Q: What does PBE0 give for rhombohedral HgPtF6 [R-3, #148]?
A: The calculated VBM–CBM gap is 4.52 eV.

Q: What does r²SCAN give for tetragonal Y3AgAs2Te2 [P-4m2, #115]?
A: The harmonic average of the effective mass of holes over crystal directions is 0.951 mₑ.

Task: estimate the rVV10 result for monoclinic C4H12Br4CuN2 [C2/c, #15] (P = 12 GPa).
Answer: maximum local spin moment 0.407 μ_B

Q: What does r²SCAN give for B2 GaRu [Pm-3m, #221]?
A: The calculated VBM–CBM gap is 0.00 eV.

Task: estimate the SevenNet-0 (machine-learned potential) result for trigonal BiSrPO6 [P312, #149].
Answer: volume 13.9 Å³/atom

Task: estimate the PET-OMAD-S+D3(BJ) (machine-learned potential) result for triclinic C10H18Br2N4S2Sn [P-1, #2] (P = 1.5 GPa).
Answer: volume 9.6 Å³/atom
Measurements on C10H18Br2N4S2Sn (P-1) at ambient pressure find a volume of 11.75 Å³/atom (293 K, diffraction).

Task: estimate the HSE06 result for W3MoO12 [I4mm] (-2% biaxial strain in the (110) plane).
Answer: calculated VBM–CBM gap 1.46 eV

Task: estimate the DD-r²SCANH result for O1-nickel dioxide (uniaxial [0001] strain of -1.5%).
Answer: calculated VBM–CBM gap 2.33 eV

Task: estimate the GGA-PBEsol result for rhombohedral Al4AuCaGe2 [R-3m, #166].
Answer: density of states within about 0.2 eV of the Fermi energy 0.165 states/eV per atom

Q: What does GGA-PBEsol give for tetragonal PbFe3 [P4mm, #99] (remark: not the ground state; doubtful: it relaxed to a cell whose proportions differ from the given one's by over 8%)?
A: The E_f is 0.46 eV atom⁻¹.

Q: What does HSE06 give for rhombohedral SnMgSi2O6 [R3, #146] (R3 atomic arrangement with 100% mixed pairs)?
A: The calculated VBM–CBM gap is 3.85 eV.

Task: estimate the DD-r²SCANH result for Cs2LiRhF6 [P-3m1] (+2% uniaxial strain along [11-20], other dimensions held).
Answer: calculated VBM–CBM gap 7.88 eV